First-principles data

We ran PBEsol on TiCo2B4 in Immm and found that its formation energy is -0.69 eV per atom.
When Pd₃Ni₃GeSi₅ in P4mm (-1.2% uniaxial strain along [110]) is calculated with SevenNet-l3i5 (machine-learned potential) (remark: doubtful: it relaxed to a cell whose proportions differ from the given one's by over 8%), the volume is 13.1 Å³ per atom.
We ran PBEsol on BaAl2O4 in P6322 (-1.2% biaxial strain in the (0001) plane) (remark: doubtful) and found that its hole mass (harmonic mean over directions) is 2.217 m_e.
We ran TASK on AgHg2InS4 in Cm and found that its hole mass (harmonic mean over directions) is 0.376 m_e and its median energy of the optical transitions is 5.342 eV.
We ran EAM (force field) on Ta₃AgAu in Cm (remark: doubtful: it relaxed to a cell whose proportions differ from the given one's by over 8%) and found that its transverse speed of sound in a polycrystal is 1.709 km/s and its elastic Debye temperature is 217.7 K.
When chalcopyrite cadmium germanium phosphide in I4̄2d is calculated with LAK, the median energy of the optical transitions is 4.373 eV.
When Lu₃O₄Br in P4/mmm is calculated with mTASK, the computed smallest direct gap is 3.901 eV.
When AuAgPd₂In₂ in P3m1 is calculated with LDA, the density of states within about 0.2 eV of the Fermi level is 0.395 states/eV per atom.
When BaEr₂CoO₅ in Immm is calculated with HSE06 (remark: doubtful), the computed band gap is 2.05 eV.
When RuNi₃Ge₂Si₂ in Amm2 is calculated with rMS-RPBEl, the density of states within about 0.2 eV of the Fermi level is 0.192 states/eV per atom.
We ran HSE06 on 4H-germanium carbide (-3% uniaxial strain along [0001]) and found that its computed band gap is 2.75 eV.
When SrSnS₃ in Cmcm is calculated with r2SCAN+SOC, the electron effective mass is 0.18 electron masses.
When GaBiSe₂Te in P3m1 (+1.6% biaxial strain in the (0001) plane) is calculated with rev-vdW-DF2, the density of states within about 0.2 eV of the Fermi level is 0.095 states/eV per atom.
When Sr₂FeCuP₂ in P6̄m2 is calculated with LDA (remark: not the ground state), the density of states within about 0.2 eV of the Fermi level is 0.832 states/eV per atom, the spin polarisation near the Fermi level is -79.03 % and the largest spin moment on one atom is 2.202 μB.
When AuSn in R-3m is calculated with PET-MAD-S 1.6 (machine-learned potential), the shear modulus (Hill average) is 11.33 GPa, the Young's modulus (Hill average) is 32.15 GPa, the Poisson's ratio (Hill average) is 0.419, the longitudinal speed of sound in a polycrystal is 2.679 km/s, the transverse speed of sound in a polycrystal is 1.000 km/s and the elastic Debye temperature is 118.6 K. In the lab, AuSn (hexagonal, P63/mmc) shows a Poisson's ratio of 0.3 (resonance). In the lab, AuSn (δ, P63/mmc) shows a Young's modulus of 71 GPa (polycrystal, resonance).
When S2As2O9 in P21/c (at 2 GPa) is calculated with r2SCAN+D3(BJ), the volume is 12.7 Å³ per atom. As measured, S2As2O9 (P21/c) at ambient pressure has a volume of 14.13 Å³/atom (diffraction).
When Zr₃W₂ in I4/mmm (+1.6% uniaxial strain along [001]) is calculated with MACE-MPA-0 (machine-learned potential), the energy relative to the unstrained cell is 1.577 meV/atom and the uniaxial stress, positive in tension is 1.626 GPa.
When MnS6F2 in C2/m (spins alternating (001) planes) is calculated with HSE06, the largest spin moment on one atom is 4.258 μB.
When hexagonal ditantalum nitride in P3̄1m (-1.5% biaxial strain in the (0001) plane) is calculated with rSCAN, the density of states within about 0.2 eV of the Fermi level is 0.327 states/eV per atom.
We ran HISS on Cr2SnC in R3m and found that its computed band gap is 0.00 eV.
We ran HSE06 on Ag₂ScInS₄ in P222₁ and found that its volume is 24.6 Å³ per atom.
We ran rSCAN on LaNiCuSi₂ in P4/nmm (+1% biaxial strain in the (001) plane) and found that its density of states within about 0.2 eV of the Fermi level is 0.381 states/eV per atom.
We ran r2SCAN on Zr₈Cu₂GaPd in P422 and found that its lattice constant a is 6.779 Å, its lattice constant c is 5.133 Å, its density is 7.272 g/cm³ and its mean distance to the nearest neighbour is 2.757 Å.
We ran LDA on PbSnZn₂Te₄ in R3m and found that its volume is 26.9 Å³ per atom.
We ran r2SCAN on ordered La₂Y₂Sn₀.₅Ge₁.₅S in Amm2 and found that its density is 5.330 g/cm³, its mean distance to the nearest neighbour is 2.805 Å, its lattice constant a is 7.084 Å, its lattice constant b is 7.082 Å, its lattice constant c is 16.30 Å and its mean distance from the S site to its 4 nearest neighbours is 2.511 Å.
We ran PBEsol on Ca2PdCuP2 in P-6m2 (+2% biaxial strain in the (0001) plane, other dimensions held) and found that its density of states within about 0.2 eV of the Fermi level is 0.293 states/eV per atom, its energy relative to the unstrained cell is 12.01 meV/atom and its mean in-plane stress, positive in tension is 5.004 GPa.
When Si2N2O in Cmc21 (+2.4% shear strain between [100] and [010]) is calculated with r2SCAN, the hole mass (harmonic mean over directions) is 2.379 m_e, the energy relative to the unstrained cell is 1.708 meV/atom and the shear stress is 1.911 GPa.
When CaTiGe₂O₇ in C2 is calculated with r2SCANh, the computed smallest direct gap is 4.654 eV.
We ran PBEsol on TiNiSi₃ in Cmmm and found that its elastic Debye temperature is 582.8 K.
When MgPb₃TeS₂Se in P1 (at 1.5 GPa) is calculated with PBEsol, the computed smallest direct gap is 0.844 eV.
We ran HSE06 on Bi₂Ge₂O₇ in Fd3̄m and found that its computed band gap is 3.84 eV.
We ran LDA on C₂Cl₄N₃P in Cmcm and found that its formation energy is -0.41 eV per atom.